Calculations on Hf3BC2 [I4/mmm] (at 12 GPa) with rev-vdW-DF2 yield a computed band gap of 0.00 eV. Calculations on HfZrO4 [Pc] with GW (G0W0@PBE) yield a computed band gap of 5.47 eV. Calculations on Hg2SSe [P3m1] (+0.5% uniaxial strain along [0001]) with LDA yield an energy relative to the unstrained cell of 0.130 meV/atom and a uniaxial stress, positive in tension of 0.341 GPa. Calculations on hcp Ti (-0.8% biaxial strain in the (10-10) plane) with GFN1-xTB (tight binding) yield a volume of 18.1 Å³/atom. When unstrained Ti (P63/mmc) is measured, the volume is 17.66 Å³/atom (diffraction). With PET-OMat-S (machine-learned potential), we obtain for Ta3W [P4/mmm] a shear modulus (Hill average) of 40.29 GPa, a Young's modulus (Hill average) of 113.5 GPa, an elastic constant C11 of 259.6 GPa, an elastic constant C12 of 184.8 GPa, an elastic constant C13 of 176.0 GPa and an elastic constant C33 of 267.6 GPa. Calculations on RuIrSi4 [P4/mmm] (+2% biaxial strain in the (110) plane, other dimensions held) with PBE (remark: doubtful) yield an energy relative to the unstrained cell of 13.18 meV/atom. With PBEsol, we obtain for aragonite-type NdBO3 (at 3 GPa) a lattice constant a of 5.519 Å, a lattice constant b of 4.982 Å, a lattice constant c of 8.066 Å, a density of 6.082 g/cm³ and a mean distance to the nearest neighbour of 1.566 Å. Experimentally, NdBO3 (Pnma) has a = 5.735, b = 5.056, c = 8.092 Å (diffraction, on the paper's own axes). With MACE-MPA-0 (machine-learned potential), we obtain for SnGeO4 [Cmmm] (+5.4% shear strain between [001] and [010]) a lowest optical phonon at the zone centre (negative if imaginary) of 122.8 cm⁻¹. With PBE+D3(BJ), we obtain for In3GaTeSe3 [P3m1] (-2% uniaxial strain along [0001]) a mean transverse strain of 0.318 %. With MACE-MPA-0 (machine-learned potential), we obtain for Rb3Cl2Br [P-6m2] (-1.2% uniaxial strain along [0001]) an energy relative to the unstrained cell of 0.504 meV/atom and a uniaxial stress, positive in tension of -0.348 GPa. With PBE, we obtain for ZnSe [P3m1] (on the lattice of ZnS) an electron effective mass of 0.12 m_e. In experiments on unstrained ZnSe (zincblende, F-43m), the electron mass is 0.14 m_e. With PBE, we obtain for rutile ZnF2 (-1.5% uniaxial strain along [001]) a lowest optical phonon at the zone centre (negative if imaginary) of 66.59 cm⁻¹, a mean electronic relative permittivity of 2.534, a long-wavelength refractive index (mean over directions) of 1.592 and a birefringence (extraordinary less ordinary index) of 0.031. In the lab, unstrained ZnF2 (rutile, P42/mnm) shows a refractive index of 1.497 (single crystal).